PBEsol gives HfCrN2 [P-3m1] (on the lattice of HfMoN2) a total magnetic moment per atom of 0.54 μB per atom.

PBE predicts that Sn2Si2SO7 [Cm] (remark: doubtful) has a reciprocal of the direction-averaged inverse hole effective mass of 1.049 m_e.

SevenNet-l3i5+D3(BJ) (machine-learned potential) gives LuScO2Br2 [P4mm, No. 99] (-1.2% isotropic strain within the (001) plane) an energy difference ΔE with respect to the unstrained lattice of 3.187 meV atom⁻¹ and a direction-averaged in-plane stress σip (positive for tension) of -2.312 GPa.

PBEsol predicts that Sr2SnS4 [Ama2] (-1% uniaxial strain along [100]) has a calculated smallest valence-to-conduction band gap at the same k-point of 2.474 eV.

As measured, unstrained In2O3 (rhombohedral (corundum-type), from the matched diffraction card and hexagonal indexing, R-3c) has an optical gap of 3.08 eV (powder, UV-visible absorption). PBE0@PBE predicts that rhombohedral In2O3 (+2% isotropic strain within the (0001) plane) has a calculated band gap Eg of 2.85 eV.

When Ba8Bi4OH2 (I4/mmm) is measured, a = 5.191, c = 38.376 Å (X-ray diffraction). PBEsol predicts that Ba8Bi4OH2 [I4/mmm, No. 139] (remark: doubtful) has an a-axis length of 5.181 Å.

rev-vdW-DF2 predicts that GeSSe [P3m1, No. 156] has a bulk elastic modulus of 36 GPa.

HSE06@PBE predicts that SrAl2HfO6 [R32, No. 155] (under 8 GPa) has a calculated band gap Eg of 5.78 eV.

PBE gives ZnInAlO4 [Imma, No. 74] (under +2.25% shear between [100] and [001]) an average electron effective mass of 0.24 m_e.

MACE-MPA-0+D3(BJ) (machine-learned potential) gives cubic Rb2KGaF6 a volume per atom of 17.4 Å³ per atom.

SevenNet-l3i5 (machine-learned potential) predicts that CsPbIF2 [P4/mmm, No. 123] (remark: without LO-TO splitting) has a highest phonon wavenumber at q = 0 (without LO–TO splitting) of 102 cm⁻¹.

PBE predicts that Cs4AlNbBr12 [R-3m] has a volume per atom of 39.1 Å³ per atom.

PBEsol gives a sheet of FeTe a maximum local spin moment of 1.785 μB.

GFN1-xTB (tight binding) gives zincblende AlP [F-43m, No. 216] (-2.4% isotropic strain within the (110) plane) a min. optical phonon freq. at Γ (imag. as negative) of 378.3 cm⁻¹.

PBE predicts that cubic CsPbF3 [Pm-3m, No. 221] (+1.5% equibiaxial strain in (001), other strain components zero) has a calculated smallest valence-to-conduction band gap at the same k-point of 3.030 eV.

PBE+U gives La3CoPbO8 [Cmcm, No. 63] a maximum local spin moment of 3.000 μB.

LDA predicts that a freestanding sheet of Sn2SeTe (with the lattice vectors of Ge2SeTe) (remark: doubtful: the cells may differ in a second way, such as a distortion that only some of them made, so their differences needn't come from the stated change) has a DOS within ~0.2 eV of EF of 0.133 states/eV per atom.

As measured, ZrMo2O8 (C2/c) has a volume of 13.00 Å³/atom (diffraction). PBE+D3(BJ) predicts that ZrMo2O8 [P-3m1, No. 164] has a volume per atom of 16.1 Å³ per atom.

PET-OMat-S (machine-learned potential) predicts that Cd4SeTe3 [Cm, No. 8] (+2.4% equibiaxial strain in (100), other strain components zero) has an energy difference ΔE with respect to the unstrained lattice of 10.08 meV atom⁻¹ and a direction-averaged in-plane stress σip (positive for tension) of 1.815 GPa.

SevenNet-l3i5 (machine-learned potential) gives Ga5BAs6 [P3m1, No. 156] (-1.5% isotropic strain within the (10-10) plane) an energy difference ΔE with respect to the unstrained lattice of 3.325 meV atom⁻¹ and a direction-averaged in-plane stress σip (positive for tension) of -1.608 GPa.

Stillinger-Weber (force field) gives Cd3Zn5S8 [P3m1, No. 156] an elastic tensor component C44 of 27.91 GPa, an isotropic Poisson ratio (VRH) of 0.312, a polycrystalline longitudinal sound velocity of 5.389 km/s, a transverse elastic wave velocity in the polycrystal of 2.814 km/s and a Debye temperature (elastic) of 336.9 K.

rev-vdW-DF2 gives Pb2ZrTiO6 [P4mm, No. 99] (-1% isotropic strain within the (100) plane) (remark: doubtful) an average electron effective mass of 0.47 m_e.

PET-MAD-S 1.6 (machine-learned potential) gives Hf3CN2 [C2/m, No. 12] (-1% isotropic strain within the (001) plane) an energy difference ΔE with respect to the unstrained lattice of 4.061 meV atom⁻¹ and a direction-averaged in-plane stress σip (positive for tension) of -5.554 GPa.

PBEsol predicts that a freestanding sheet of PtSe2 (with the lattice vectors of PtS2) has an EA of 4.30 eV.